{"formula": "wurtzite ZnS", "sg": "P6_3mc", "xc": "RPBE+U", "lowest Γ-point phonon frequency excluding acoustic modes (imaginary reported as negative) [1/cm]": 71.34, "average ε_∞": 5.306, "measured": "ZnS (F-43m): electronic permittivity 5.13"}
{"formula": "As1 Ga1 In1 N1", "sg": "Pmm2", "xc": "DFT-PBEsol", "volume [Å³/atom]": 19}
{"formula": "ordered Ge0.5Sn2.5N4", "sg": "F-43m", "case": "+3% uniaxial strain along [001]", "xc": "SCAN", "electron band mass [m_0]": 0.11}
{"formula": "Lu1 O3 Y1", "sg": "P3m1", "case": "at 10 GPa", "xc": "DFT-PBEsol", "electron band mass [m_0]": 0.80}
{"formula": "As3 Cd4 Cs1", "sg": "P4/mmm", "xc": "revPBE", "E_form [eV atom⁻¹]": -0.3}
{"formula": "ordered Ga0.4Al0.6Sb0.4As0.6", "sg": "Cm", "xc": "DFT-PBE", "harmonic average of the effective mass of holes over crystal directions [m_0]": 0.109}
{"formula": "ordered Ta0.2Nb0.8N", "sg": "Amm2", "xc": "TPSS", "remark": "doubtful: it includes the strain energy of another functional's geometry", "E_form [eV atom⁻¹]": -1.2}
{"formula": "ZrMoN2", "sg": "P-6m2", "xc": "DFT (r2SCAN)", "electronic density of states near the Fermi level (within about 0.2 eV) [states/eV per atom]": 0.358, "average Fermi velocity [10⁵ m/s]": 4.642}
{"formula": "HfNbAlC", "sg": "P-3m1", "xc": "DFT (LDA)", "electronic density of states near the Fermi level (within about 0.2 eV) [states/eV per atom]": 0.310}
{"formula": "Hf3ZrO8", "sg": "I-42m", "case": "-1% biaxial strain in the (001) plane", "xc": "DFT-PBE", "volume [Å³/atom]": 11}
{"formula": "KMgBi", "sg": "P4/nmm", "xc": "PW91", "B_0 [GPa]": 21}
{"formula": "Al1 P1 S4", "sg": "I222", "case": "+0.8% biaxial strain in the (001) plane", "xc": "DFT (LDA)", "remark": "without LO-TO splitting", "top zone-centre optical mode [1/cm]": 583}